rock-salt RbH (space group Fm-3m) | r²SCAN | heat of formation: -0.26 eV atom⁻¹; vs experimental value: formation enthalpy -52.3 kJ/mol (powder, tabulated standard enthalpy of formation)
Co<sub>3</sub>Fe<sub>2</sub>Pt<sub>3</sub> (space group R-3m) | WC | net magnetic moment μ: 1.51 μ_B/atom
La2ReO5 (space group I4/m), -0.5% uniaxial strain along [110] | GGA-PBEsol | length of lattice vector c: 5.970 angstrom | mass per unit volume: 7.678 g/cc | average nearest-neighbour interatomic distance: 2.102 angstrom | shortest bond length from O to its first coordination sphere: 1.929 angstrom | maximum distance from O to its first-shell neighbors: 2.393 angstrom | avg. transverse strain ε<sub>T</sub>: 0.171 %
PdSe (space group P6<sub>3</sub>/mmc) | GGA-PBE (remark: doubtful: it includes the strain energy of another functional's geometry) | heat of formation: -0.21 eV atom⁻¹